Simulation summary

compound, space group, case, experimental value, functional, remark, result
SrCaAuSb, No. 216, -, -, GW (G0W0 from PBE), -, computed bandgap 1.02 eV
NiAs-type magnesium telluride, No. 194, -, "MgTe (zincblende, F-43m): band gap 3.4 eV (direct, low temperature)", r²SCAN, -, computed bandgap 1.36 eV
Ba2PtSe, No. 123, -, -, GGA-PBEsol, -, volume per atom 33.1 Å^3/atom
DyTi2Co2, No. 69, -, -, GGA-PBEsol, -, computed bandgap 0.00 eV
TiFe2Co2Au, No. 44, -1% biaxial strain in the (001) plane, -, GGA-PBEsol, doubtful, density of states within about 0.2 eV of the Fermi energy 0.817 states/eV per atom; spin polarization near E_F -37.78 %; largest atomic spin magnetic moment 2.094 μ_B; strain energy E_s 2.666 meV per atom; mean in-plane stress (negative in compression) -3.453 GPa
Mn2FeC6As6, No. 162, -, -, r²SCAN, -, net magnetization 0.67 μB per atom
TiNbN2, Pmma, -, -, r²SCAN, -, calculated density 6.943 g cm⁻³; average nearest-neighbour interatomic distance 2.159 Å; length of lattice vector a 5.344 Å; lattice constant b 2.955 Å; c-axis lattice parameter 5.112 Å; ⟨d⟩ from the Ti site to its 6 NNs 2.166 Å
KNa2BiBr6, No. 146, -, -, PET-MAD-S 1.6 (machine-learned potential), -, volume per atom 33.8 Å^3/atom
Cd3ZnSTe3, P3m1, -, -, r²SCAN+SOC, -, formation energy -0.58 eV per atom
NbMoSi2, No. 44, -, -, GGA-PBEsol, without LO-TO splitting, top zone-centre optical mode 414 cm⁻¹
In2PdNi, No. 123, +4.5% shear strain between [001] and [100], -, GGA-PBEsol, without LO-TO splitting, top zone-centre optical mode 204 cm⁻¹
In4SbBi3, No. 215, -, -, HSE, -, volume per atom 37.5 Å^3/atom
Cu8PdPt, P4/m, -, -, GGA-PBEsol, doubtful, density of states within about 0.2 eV of the Fermi energy 0.388 states/eV per atom
RbCdSbBr3Cl3, No. 1, -, -, HSE06+BSE, -, binding energy of the lowest zero-momentum exciton 0.933 eV; E_X (lowest bright state) 3.039 eV; refractive index at 589 nm including excitonic effects 2.221
Sc5CuS8, F-43m, -, -, r²SCAN, -, calculated density 3.060 g cm⁻³; average nearest-neighbour interatomic distance 2.441 Å; length of lattice vector a 10.57 Å; ⟨d⟩ from the Cu site to its 4 NNs 2.354 Å
ordered Hf0.5Zr0.5O2, No. 59, +0.75% shear strain between [010] and [100], -, GGA-PBEsol, without LO-TO splitting, top zone-centre optical mode 657 cm⁻¹
K2TaNbO6, Imm2, -, KTa0.5Nb0.5O3 (alloy): band gap 3.6 eV, HISS, -, computed bandgap 4.28 eV
BaScPt2Zn, I-4m2, -, -, GGA-PBEsol, -, formation energy -0.80 eV per atom
CaGeBr4, No. 12, -, -, r²SCAN, doubtful: it includes the strain energy of another functional's geometry, formation energy -1.55 eV per atom
VTi3Si2Ge2, Pm, -, -, HSE, doubtful: it includes the strain energy of another functional's geometry, formation energy -0.59 eV per atom
MgLaNi2Bi2, No. 164, -, -, LDA, -, volume per atom 20.6 Å^3/atom
BaSrIr2Ge6, No. 38, -, -, r²SCAN, -, average distance d_avg from Sr to the 17 nearest atoms 3.420 Å
trirutile zinc tantalate, -, +3% uniaxial strain along [001], unstrained ZnTa2O6 (Pbcn): volume 11.32 Å³/atom (diffraction), GGA-PBEsol, -, volume per atom 11.5 Å^3/atom
MgCdZn2Te2S2, No. 3, -, -, PET-OMAD-S (machine-learned potential), -, formation energy -0.66 eV per atom